r2SCAN predicts that tetragonal LiCuAl$_2$S$_4$ (I$\bar{4}$, tetragonal) has a ΔH$_f$ of -1.22 eV atom⁻¹.

r2SCAN gives rhombohedral NaTa(BO$_3$)$_2$ (R$\bar{3}$, rhombohedral) a magnetization M of 0.00 μB/atom.

OFR2 gives cubic MnRuAl$_2$ (Fm$\bar{3}$m, cubic) an atomic volume of 13.4 Å³ per atom.

r2SCAN predicts that monoclinic Hf$_3$Sn$_2$O$_8$ (P2$_1$/c, monoclinic) has a K$_0$ of 73 GPa.

LDA gives Sc6Ta2C7 (Fm-3m) a density of 6.49 g/cm3, a signed distance to the hull of all other phases (positive above) of 34 meV per atom and a density of states at the Fermi energy of 0.35 per eV per atom.

LDA predicts that Nb5Sn4 (I4/m) has a magnetization M of 0.00 μB/atom.

r2SCAN predicts that triclinic Ca$_7$BeNb$_8$F$_{48}$ (P1, triclinic) has a theoretical VBM–CBM gap of 0.37 eV.

HSE06 predicts that rhombohedral Ti$_5$O(AsO$_4$)$_6$ (R$\bar{3}$, rhombohedral) has a theoretical VBM–CBM gap of 4.89 eV.

HSE06 predicts that triclinic Li$_8$Sr$_8$Mg$_2$Ga$_8$Al$_{13}$SiN$_{31}$ (P1, triclinic) has a theoretical VBM–CBM gap of 3.25 eV.

HSE06 predicts that BeGeN2 (Pbam) has a theoretical VBM–CBM gap of 4.83 eV. Experiment gives BeGeN2 (Pmc21) a band gap of 4.9 eV (powder, diffuse reflectance).

the study of a defect in DD-RSH-CAM (with r²SCAN+rVV10's lattice and size correction) gives an iodine vacancy (V$_\text{I}$) in orthorhombic Ag$_2$HgSI$_2$ (Cmc2$_1$, orthorhombic) an E$_C$ − E$_D$ (DD-RSH-CAM) of 1.31 eV, a defect acceptor ionization energy E$_A$ − E$_V$ from DD-RSH-CAM of 1.91 eV and a depth of the deepest anion vacancy level from the nearest band edge (DD-RSH-CAM) of 1.31 eV.

r2SCAN predicts that orthorhombic Ta$_3$O$_7$I (Cmcm, orthorhombic) has an electronic dielectric permittivity ε$_{el}$ (r2SCAN meta-GGA) of 5.37.